Computed values

Task: estimate the SevenNet-l3i5 (machine-learned potential) result for CdAgNaSiO$_4$ in I$\bar{4}$.
Answer: K$_0$ 84 GPa

Task: estimate the r²SCAN result for Cu$_2$Pt$_4$Sc$_2$B in I4/mmm.
Answer: calculated density 12.75 g/cm³, average distance from each atom to its closest neighbor 2.260 angstrom, unit-cell parameter a 5.781 angstrom, unit cell dimension c 7.858 angstrom and average distance from the Pt site to its first coordination shell 2.090 angstrom

Experiment gives InBiO3 (Pnma) a static permittivity of 45 (film, impedance analyser).
Task: estimate the GGA-PBEsol result for InBiO$_3$ in R3c.
Answer: static k value 34.0

Task: estimate the HSE result for CoTa$_3$ in P4/mmm.
Answer: C13 163.4 GPa, C33 303.4 GPa, C44 62.28 GPa, Poisson's ratio from the Hill-averaged bulk and shear moduli 0.377, polycrystalline longitudinal elastic wave velocity v$_l$ 4.389 km/s and transverse wave speed c$_T$ in a polycrystalline solid 1.952 km/s

Task: estimate the r²SCANh result for CuLiSi$_4$P$_6$ in Cm (remark: doubtful).
Answer: theoretical bandgap 0.59 eV

Q: What does HSE12s give for PdAg in P4/nmm ((4,4) superlattice)?
A: The mean density of states in a window of roughly ±0.4 eV centred on E$_F$ is 0.652 states/eV per atom.

Q: What does r²SCAN give for CdCaSi in P4/nmm?
A: The theoretical bandgap is 0.00 eV.

Q: What does PET-OMat-S (machine-learned potential) give for AlGaB$_2$N$_4$ in Amm2?
A: The mean atomic volume is 8.4 Å^3/atom.

Task: estimate the AM05 result for CuPtBa$_2$ in Amm2.
Answer: mean density of states in a window of roughly ±0.2 eV centred on E$_F$ 0.679 states/eV per atom and average Fermi velocity 4.035 10⁵ m/s

Task: estimate the HSE result for Nb3MoSi2Ge2 in Pmm2.
Answer: theoretical bandgap 0.00 eV

Task: estimate the PBEsol+DMFT result for Ag$_7$Co in Fmmm.
Answer: maximum dynamically screened moment of a d shell in the paramagnetic state 1.895 Bohr magnetons and largest instantaneous d-shell magnetic moment 1.966 Bohr magnetons

Task: estimate the AM05 result for MnTiBaAs$_2$O in Pmmm.
Answer: mean density of states in a window of roughly ±0.4 eV centred on E$_F$ 0.578 states/eV per atom, near-E$_F$ spin polarization -6.96 % and largest local magnetic moment (spin contribution) 2.940 Bohr magnetons

Q: What does r²SCAN-L give for AlAuNb in P6$_3$/mmc?
A: The mean atomic volume is 16.8 Å^3/atom.

Task: estimate the r²SCAN result for V5Ru in Cmmm (-1.5% biaxial strain in the (100) plane).
Answer: d$_{max}$ from V to its first coordination shell 2.975 angstrom and strain perpendicular to the (100) plane 1.784 %

Task: estimate the HSE result for GaInFeMn in Pmmm.
Answer: K$_0$ 79 GPa

Task: estimate the GGA-PBEsol result for RuWSi$_2$ in P$\bar{6}$m2.
Answer: formation energy from the elements -0.28 eV atom⁻¹

Q: What does AM05 give for Zn$_4$OTe$_3$ in P$\bar{4}$3m?
A: The mean atomic volume is 23.2 Å^3/atom.

Q: What does r²SCAN give for RbLiZnS2 in C2/c (+4.5% biaxial strain in the (100) plane, other dimensions held)?
A: The theoretical bandgap is 2.90 eV.

Task: estimate the LDA result for La2YO3 in P-3m1.
Answer: formation energy from the elements -3.30 eV atom⁻¹

Q: What does GGA-PBEsol give for Mg4Rh3Ir in R-3m?
A: The K$_0$ is 135 GPa.

Task: estimate the r²SCAN+rVV10 result for Sn$_3$ZrTe$_8$ in R$\bar{3}$m.
Answer: mean density of states in a window of roughly ±0.4 eV centred on E$_F$ 0.531 states/eV per atom

Task: estimate the WC result for MoS$_2$ in P4$_2$/mnm.
Answer: theoretical bandgap 0.00 eV

Q: What does PBEsol+D3 give for Al$_2$AuAgO$_4$ in P$\bar{6}$m2 (remark: without LO-TO splitting)?
A: The ω$_{max}$(Γ) is 796 cm⁻¹.

Q: What does r²SCAN give for Ga$_4$InN$_5$ in Imm2 (remark: doubtful)?
A: The orientationally averaged effective hole mass (harmonic average) is 0.388 m0.